Computed values

[HSE06] ScBiO3 (R3c, rhombohedral): calculated minimum direct energy gap = 4.362 eV
[PBE] Al3PAs2 (I-4m2), -2.25% uniaxial strain along [100], other dimensions held: ΔE vs. the undeformed cell = 5.042 meV atom⁻¹, axial stress under uniaxial loading (tensile positive) = -3.233 GPa
[PBEsol] tetragonal dimanganese antimonide (P4/nmm, tetragonal): DOS near EF (about ±0.4 eV) = 0.882 states/eV per atom, maximum spin magnetic moment on a single atom = 3.276 μB; vs measured: ordered moment = 3.87 μB (single crystal, for Mn, single-crystal neutron diffraction extrapolated to 0 K)
[PBEsol] cubic CsSrBr3 (Pm-3m) (remark: without LO-TO splitting): highest phonon wavenumber at q = 0 (without LO–TO splitting) = 176 cm-1
[PET-OMAD-S (machine-learned potential)] AlGaNAs (Pm, monoclinic): V/N = 18 Å³/atom
[PBE] Ag2TaNbO6 (R-3): hole eff. mass (directional harmonic avg.) = 1.919 mₑ
[PET-OMat-S (machine-learned potential)] Hf2WMoO8 (Cmmm): V/N = 13 Å³/atom
[r2SCAN] NbWAl10 (R-3, rhombohedral): DOS near EF (about ±0.4 eV) = 0.198 states/eV per atom
[PBEsol] lutetium tantalate (I-4m2, tetragonal): hole eff. mass (directional harmonic avg.) = 2.548 mₑ, G_VRH = 35.88 GPa, Hill Young's modulus EH = 100.7 GPa, C11 = 359.7 GPa, C12 = 101.8 GPa
[GW (G0W0 from PBE)] ordered Ga0.75Al0.25As (Amm2, orthorhombic), at 6 GPa: calculated minimum direct energy gap = 1.748 eV; vs measured: Ga0.75Al0.25As (alloy, F-43m): band gap = 1.81 eV (film, 300 K, direct, reflectivity)
[PBE] L12 ScGa3 (Pm-3m, cubic): crystal density = 6.009 g/cm³, mean nearest-neighbour (NN) spacing = 2.917 Å, a-axis length = 4.126 Å, ⟨dNN⟩ (Sc site, 12-fold coordination) = 2.917 Å; vs measured: a = 4.095 Å (diffraction)
[PBE] PbSnO2Te (I4mm, tetragonal): E_form = -0.8 eV atom⁻¹
[r2SCAN] KNaMn2O3 (P212121, orthorhombic): maximum spin magnetic moment on a single atom = 4.370 μB
[PBE+D3(BJ)] InAlAsBi (R3m, rhombohedral) (remark: without LO-TO splitting): highest phonon wavenumber at q = 0 (without LO–TO splitting) = 347 cm-1
[PBE] Ga4AsP3 (P-43m), -1.2% uniaxial strain along [110]: V/N = 21 Å³/atom
[optB88-vdW] MoReSe4, sheet, +2.25% uniaxial strain along a shortest lattice vector: WF = 4.5 eV
[RPBE] rhombohedral bismuth (remark: doubtful): DOS near EF (about ±0.4 eV) = 0.191 states/eV per atom
[PBE] WCrO4 (Immm, orthorhombic): V/N = 11 Å³/atom
[PBEsol] molybdenum ditelluride, 2D sheet: a-axis length = 3.483 Å, mean nearest-neighbour (NN) spacing = 2.701 Å, height difference Δz between the highest and lowest atoms = 3.605 Å
[LAK] rock-salt silicon carbide (remark: doubtful: it includes the strain energy of another functional's geometry): E_form = 0.6 eV atom⁻¹; vs measured: SiC (phase not stated): formation enthalpy = -65.3 kJ/mol (298 K)
[PBEsol] LuScAl2O6 (P4/mmm, tetragonal), on the lattice of LuYAl2O6: hole eff. mass (directional harmonic avg.) = 0.682 mₑ
[PBEsol] 3R-calcium disilicide (R-3m, rhombohedral): V/N = 22 Å³/atom; vs measured: CaSi2 (P-3m1): volume = 22.25 Å³/atom (diffraction)
[HSEsol] YSc3Ni4Sb4 (P-43m), at 12 GPa: calculated band gap = 0.4 eV
[PBEsol] Ru4GeSi (P-6m2), at 6 GPa: a-axis length = 4.172 Å, c lattice constant = 5.207 Å, crystal density = 10.68 g/cm³, mean nearest-neighbour (NN) spacing = 2.461 Å, shortest Ge–neighbor distance in the first coordination shell = 2.409 Å, longest Ge bond length in the first coordination shell = 2.747 Å
[LAK] Pb2ZnO3 (C2/m), on the lattice of Sn2ZnO3: electron band mass = 0.38 mₑ
[GFN1-xTB (tight binding)] Si2CGe (Pmm2, orthorhombic): DOS near EF (about ±0.2 eV) = 0.111 states/eV per atom
[HSE06] TiWO5 (I4mm, tetragonal): calculated band gap = 1.9 eV
[PET-OMat-S (machine-learned potential)] Y6NiI10 (P-1), -0.75% uniaxial strain along [001]: V/N = 38 Å³/atom; vs measured: unstrained Y6NiI10 (P-1): volume = 36.06 Å³/atom (293 K, diffraction)
[PBEsol] InGaAlSb3 (P3m1, trigonal): K0 = 49 GPa
[SevenNet-0 (machine-learned potential)] Zn3O4 (Fd-3m, cubic): G_VRH = 29.35 GPa, Hill Young's modulus EH = 82.56 GPa, C11 = 175.5 GPa, C12 = 133.4 GPa, C44 = 36.63 GPa, Poisson's ratio (Voigt–Reuss–Hill average) = 0.407
[GFN1-xTB (tight binding)] zinc-blende Si0.5Ge0.5 (F-43m, cubic): total energy with respect to the Pmma-ordered phase = 18.58 meV atom⁻¹
[PET-OMat-S (machine-learned potential)] FeCoO2 (P4/mmm, tetragonal), +0.75% biaxial strain in the (001) plane (remark: not the ground state): ΔE vs. the undeformed cell = 0.481 meV atom⁻¹, ⟨σ∥⟩ (tension positive) = 1.004 GPa